Volume: calculated and measured

stromeyerite (AgCuS). Calculations give 18.35 Å³/atom with r2SCAN. Experiment gives 17.83 Å³/atom (298 K, diffraction).

NpRu2Si2 (I4/mmm). Calculations give 15.75 Å³/atom with LDA, 16.7 Å³/atom with PBE, 16.77 Å³/atom with r2SCAN, 16.7 Å³/atom with SevenNet-0 (machine-learned potential), 16.09 Å³/atom with PBEsol, 16.69 Å³/atom with PET-OMat-S (machine-learned potential), 16.7 Å³/atom with HSE06 and 16.26 Å³/atom with rMS-RPBEl. In the lab it is 16.33 Å³/atom (diffraction).

(CH8N5)(C4N5) (P21). Calculations give 9.81 Å³/atom with r²SCAN+rVV10, 11.05 Å³/atom with PBEsol and 10.51 Å³/atom with r2SCAN. Measurements give 10.50 Å³/atom (200 K, diffraction).

C8H9NO3 (P-1). Calculations give 8.54 Å³/atom with r²SCAN+rVV10. In the lab it is 9.13 Å³/atom (150 K, diffraction).